Computed values

Sc4MnPb in F-43m, #216 | PBE | magnetic moment: 0.05 μB per atom
LaGd3O6 in P3m1, #156 | MACE-MPA-0 (machine-learned potential) | lowest optical phonon at the zone centre (negative if imaginary): 51.43 cm⁻¹
MgZnO2 in P3m1, #156, -1.5% biaxial strain in the (0001) plane | PBEsol | computed smallest direct gap: 1.698 eV; vs measured: MgZnO2 (alloy, P63mc): band gap = 4.5 eV (film)
AuIn4 in Ccce, #68, -2% biaxial strain in the (010) plane | r²SCAN | lattice constant a: 6.301 Å | lattice constant b: 12.40 Å | lattice constant c: 6.298 Å | density: 8.855 g/cm³ | mean distance to the nearest neighbour: 2.853 Å | shortest distance from Au to its first shell of neighbours: 2.853 Å